First-principles data

Calculations on the (101̄1) surface of titanium nickel silicide Ti₂Ni₉Si [No. 166] (without spin polarization) with r2SCAN yield a γ_surf of 2.53 J/m2.
With r2SCAN+U, we obtain for the silver hafnium vanadium oxide Ag₂HfVO₅ [No. 147] a mean atomic volume of 16.1 Å3/atom.
Calculations on the manganese hafnium tungsten oxide Mn₂HfWO₆ [No. 1] with r2SCAN+U yield an enthalpy of formation of -2.51 eV/atom.
With r2SCAN+rVV10, we obtain for Y₂SbO₅ [No. 2] a calculated E_gap of 1.67 eV.
Calculations on the strontium platinum fluoride SrPtF₆ [No. 166] with r2SCAN yield a mean atomic volume of 13.3 Å3/atom.
Calculations on the scandium hafnium silicide Sc₅Hf₅Si₆ [No. 38] with r2SCAN yield an enthalpy of formation of -0.79 eV/atom.
Calculations on the sodium tungsten oxide Na₄WO₅ [No. 14] with r2SCAN yield a mean atomic volume of 11.8 Å3/atom.
Calculations on Ge₂V₃S₆ [No. 148] with r2SCAN yield a largest site-resolved magnetic moment of 2.29 μ_B, a volume magnetization μ0M of 0.00 T and an energy of the lowest non-ferromagnetic order relative to the ferromagnetic state of -153 meV per magnetic atom.
Calculations on the cobalt titanium tungsten nitride CoTi₂WN₅ [No. 2] with r2SCAN yield an enthalpy of formation of -0.93 eV/atom.
Calculations on TaV₂Al intermetallic [No. 123] with r2SCAN yield an enthalpy of formation of -0.22 eV/atom.
Calculations on arsenolite (As4O6) [Fd-3m] with r2SCAN yield a mean atomic volume of 17.6 Å3/atom. In experiments on it, the volume is 16.97 Å³/atom (295 K, diffraction).
Calculations on the (110) surface of tungsten iron carbide WFe₇C [No. 119] with r2SCAN yield a γ_surf of 2.43 J/m2.
Calculations on Rb₅S₃F [No. 130] with r2SCAN+rVV10 yield a density of 3.36 g cm⁻³ and a cohesion energy of 3.13 eV/atom.
With r2SCAN, we obtain for the (105) surface of MnZn₂ intermetallic [No. 139] a γ_surf of 1.25 J/m2.
Calculations on Co₈Mn₄Si₂AsP [No. 123] with r2SCAN yield a magnetic moment per atom of 1.38 μ_B/atom.
With r2SCAN+U+rVV10, we obtain for the (201) surface of FeBrCl₂ [No. 15] a γ_surf of 0.14 J/m2.